1. orthorhombic Pt2GeSi (Pmma, no. 51): PET-OMAD-S (machine-learned potential) formation energy from the elements -0.52 eV/atom
2. orthorhombic GaTeCl (Pnnm, no. 58), sheet, 1 layer: r2SCAN+D3(BJ) formation energy from the elements -0.80 eV/atom
3. monoclinic Mo6W (C2/m, no. 12): PET-MAD-S 1.6 (machine-learned potential) formation energy from the elements 0.00 eV/atom
4. YMg2 Laves phase: PBEsol formation energy from the elements -0.08 eV/atom; vs experiment: formation enthalpy = -0.1472 eV/atom (calorimetry)
5. CdI2-type platinum diselenide: PBE+D3(BJ) formation energy from the elements -0.38 eV/atom
6. trigonal titanium(IV) sulfide (P-3m1, no. 164), sheet, 1 layer: PET-OMat-S (machine-learned potential) (remark: doubtful: it includes the strain energy of another functional's geometry) formation energy from the elements -1.29 eV/atom
7. monoclinic Cu4Co (C2/m, no. 12): WC (remark: doubtful: it includes the strain energy of another functional's geometry) formation energy from the elements 0.11 eV/atom
8. Ba3Sn2RuO9 (P-3m1): PBEsol formation energy from the elements -2.12 eV/atom
9. gamma-Ca3P2O8: revTPSS (remark: doubtful: it includes the strain energy of another functional's geometry) formation energy from the elements -2.90 eV/atom; vs experiment: Ca3P2O8 (phase not stated): formation enthalpy = -4119 kJ/mol (298 K)
10. tetragonal InAlCuNi (I4/mmm, no. 139): r2SCAN (remark: doubtful: it includes the strain energy of another functional's geometry) formation energy from the elements -0.17 eV/atom
11. rock-salt BaSe (Fm-3m): PBE+D3 (remark: doubtful: it includes the strain energy of another functional's geometry) formation energy from the elements -2.08 eV/atom; vs experiment: formation enthalpy = -1.93 eV/atom (298.15 K)
12. HfZrSi2O8 (I-4m2): PBE formation energy from the elements -3.18 eV/atom